| Crystal | Symmetry | System | Theory | Remark | Result | experiment |
|---|---|---|---|---|---|---|
| monoclinic HfO2 | - | tungsten-on-hafnium substitution next to a barium-on-hafnium substitution (WHf–BaHf) | r²SCAN | some electrons of Ba_Hf–W_Hf(-3) may be the host's own | binding energy (positive if they attract) (Ba_Hf(-2) + W_Hf(-1) → Ba_Hf–W_Hf(-3)) -0.24 eV | - |
| Cu3Mn | Pm-3m | Y at infinite dilution | r²SCAN | it replaces Mn; with a chemical potential of -0.18 eV for the replaced atom | heat of solution from its element 0.74 eV | - |
| beta-Ga2O3 | - | carbon-on-oxygen substitution next to an aluminum-on-gallium substitution (CO–AlGa) | r²SCAN | - | binding energy (positive if they attract) (Al_Ga(0) + C_O(0) → Al_Ga–C_O(0)) -0.51 eV; binding energy (positive if they attract) (Al_Ga(0) + C_O(-1) → Al_Ga–C_O(-1)) -0.60 eV; binding energy (positive if they attract) (Al_Ga(0) + C_O(-2) → Al_Ga–C_O(-2)) -0.54 eV | - |
| Ga4PdIr3Ca2(101) surface | P-4m2 | top layer half a plane of Ca, then IrGa | r²SCAN | - | work function 3.45 eV | - |
| orthorhombic PdS2 | Pbca | Br on S's site, in the growth that favours it most | r2SCAN+rVV10 with HSE06 band edges | - | formation energy with Fermi level at valence band top (charge -1) 2.56 eV | - |
| scheelite-type ZnCaF4 | - | - | r²SCAN | - | volume 12.7 Å³ per atom | volume 13.00 Å³/atom (diffraction) |
| Mg18Ba5Si13(11-20) surface | P-62m | top layer 2 Mg, then 2 Ba | r²SCAN | - | work function 2.21 eV | - |
| Cu2InAlTe4 | I-4 | (001) surface, ending in half a plane of CuIn over 2 Te, from the bulk band edges | r2SCAN+rVV10 | - | ionization potential 4.57 eV | - |
| In2Ba7Se6F8(100) surface | C2/m | top layer Se, then Se, BaIn, Ba, F, F and Se, from the bulk band edges | r²SCAN | - | ionization potential 6.15 eV | - |
| h-Al2Ti(001) surface | - | top layer 3 Al, then Ti2Al | r²SCAN | - | work function 4.09 eV | - |
| Na2Te2O5 | C2/c | interstitial hydrogen atom (H_i), in the growth that favours it most | r2SCAN with HSE06 band edges | further charges may be stable | formation energy with Fermi level in mid gap 0.85 eV | - |
| wurtzite AlN | P63mc | Mg on Al's site | r²SCAN | - | transition level above valence band (0/-1) 0.29 eV | AlN (P63mc): defect level above the valence band 630 meV, or 0.63 eV (for Mg, acceptor activation energy) |
| IrBaP | P2_13 | Nb at infinite dilution | r²SCAN | it replaces P; with a chemical potential of -2.54 eV for the replaced atom | heat of solution from its element 1.07 eV | - |
| 1T-PtS2 | P-3m1 | fluorine-on-sulfur substitution (FS), in the growth that favours it most | r2SCAN+rVV10 with HSE06 band edges | - | formation energy with Fermi level in mid gap 1.15 eV | - |
| α-Al2O3 | R-3c | C on Al's site next to Ca on Al's site | HSE | C_Al–Ca_Al(-6) can rearrange into a lower defect; C_Al–Ca_Al(-6) has rearranged away from the named sites; the host may rearrange around C_Al–Ca_Al(-6); C_Al–Ca_Al(-6) may not be converged | metastable transition level above valence band (-5/-6) 7.08 eV; metastable transition level below conduction band (-5/-6) 1.03 eV | - |
| TiCrAgS4 | I2_12_12_1 | neutral silver monovacancy (VAg), Ag-rich | r²SCAN | - | unrelaxed formation energy 0.93 eV | - |
| HgZnS2 | Pmn21 | Tm on Hg's site, in the growth that favours it most | r2SCAN with HSE06 band edges | - | formation energy with Fermi level in mid gap 0.62 eV | - |
| Pd5MgP | P4/mmm | neutral palladium monovacancy (VPd), site 4i at 0 0.5 0.3, Pd-rich | r²SCAN | - | unrelaxed formation energy 1.56 eV; change of net moment 0.0 μB | - |
| sinoite (Si2N2O) | - | interstitial hydrogen atom next to a silicon monovacancy (H_i–V_Si) | HSE | v_Si–H_i(-3) may not be converged | transition level above valence band (-2/-3) 3.42 eV; transition level below conduction band (-2/-3) 3.19 eV | - |
| HgCu2GeTe2Se2 | C2 | lanthanum-on-mercury substitution (LaHg), in the growth that favours it most | r2SCAN+rVV10 with HSE06 band edges | - | formation energy with Fermi level in mid gap 1.81 eV | - |
| AlInTe3 | Cc | tellurium-on-indium antisite defect (TeIn) | HSE | further charges may be stable | transition level above valence band (-1/-3) 1.42 eV; transition level below conduction band (-1/-3) 0.18 eV | - |
| CeGa2 | P6/mmm | (10-10) surface, ending in Ga over Ce | r²SCAN | - | work function 4.63 eV | - |
| NbMn2Se6(40-1) surface | C2/m | top layer Se (out of MnSe), then Mn (out of MnSe) and Se | r2SCAN+rVV10 | - | surface energy 0.34 J/m² | - |
| CaFe4O6 | Cmcm | - | r2SCAN+U | - | energy of formation -1.90 eV per atom | - |